Computed values

With DFT-PBEsol, we obtain for BaMgB2O5 (C2) a Debye temperature (elastic) of 372.8 K. Calculations on monoclinic Cs2 Ga1 In1 Se4 (No. 5) with DFT-r2SCAN yield a mean bond length at the Ga site for 4-fold coordination of 2.435 Å and a mean bond length at the In site for 4-fold coordination of 2.592 Å. Experimentally, MgSiP2 (I-42d) has a volume of 20.65 Å³/atom (diffraction). Calculations on chalcopyrite magnesium silicon diphosphide with WC yield a volume of 21.0 Å3/atom. Calculations on rhombohedral S2 Se1 Te2 Zn5 (No. 160) (uniaxial [1-100] strain of +1.5%) with DFT (LDA) (remark: doubtful: the gap is so narrow that the bands may be crossed or inverted) yield a theoretical band-gap energy of 0.09 eV. With DFT-PBEsol, we obtain for tetragonal Al1 Pt1 Zn2 (No. 123) an average DOS within approximately ±0.4 eV of the Fermi level of 0.259 states/eV per atom. With DFT-PBEsol, we obtain for rhombohedral Bi4 Cd1 Ga4 S1 (No. 160) a formation energy per atom of -0.07 eV atom⁻¹. Calculations on Nb2PtAu (P4/mmm) with DFT-HSE06 yield a theoretical band-gap energy of 0.00 eV. Calculations on tetragonal Cr1 Ru2 V1 (No. 123) with DFT-r2SCAN yield a total magnetic moment per atom of 0.74 μB/atom.